1. VMo4 (R-3m): GGA-PBEsol average volume per atom 14.8 Å³ per atom
2. IrRhZnSi (F-43m): vdW-DF-C09 electronic density of states near the Fermi level (within about 0.2 eV) 0.465 states/eV per atom, ⟨vF⟩ 3.997 10⁵ m/s
3. orthorhombic RhNiCuAl₃ (Amm2, #38): GGA-PBEsol (remark: without LO-TO splitting) maximum zone-center phonon frequency (no LO-TO splitting) 377 cm⁻¹
4. cubic Ba₃InO (Pm3̄m, #221): SevenNet-0 (machine-learned potential) average volume per atom 34.1 Å³ per atom
5. half-Heusler YNiBi (F-43m), at 8 GPa: WC (remark: doubtful: the gap is so narrow that the bands may be inverted) harmonic mean of the directional hole effective masses 0.227 m_e [observed: YNiBi (F-43m) at ambient pressure: hole mass 0.4 m_e (powder, 300 K, density-of-states mass from Seebeck and Hall data)]
6. monoclinic diyttrium trisulfide (Y₂S₃) (C2/m, #12): TM average volume per atom 25.3 Å³ per atom [observed: Y2S3 (P21/m): volume 23.57 Å³/atom (293 K, diffraction)]
7. CoRh2Ni (I-4m2): SevenNet-l3i5 (machine-learned potential) lowest zone-center optical phonon frequency (negative if imaginary) 122.1 cm⁻¹
8. rhombohedral NaSbN₂ (R3̄m, #166): PET-OMAD-S (machine-learned potential) isotropic shear modulus μ (Hill approximation) 71.80 GPa, Young's modulus (Voigt–Reuss–Hill average) 175.2 GPa, elastic modulus C11 296.5 GPa, elastic modulus C12 70.13 GPa, elastic modulus C13 27.51 GPa, elastic modulus C33 155.9 GPa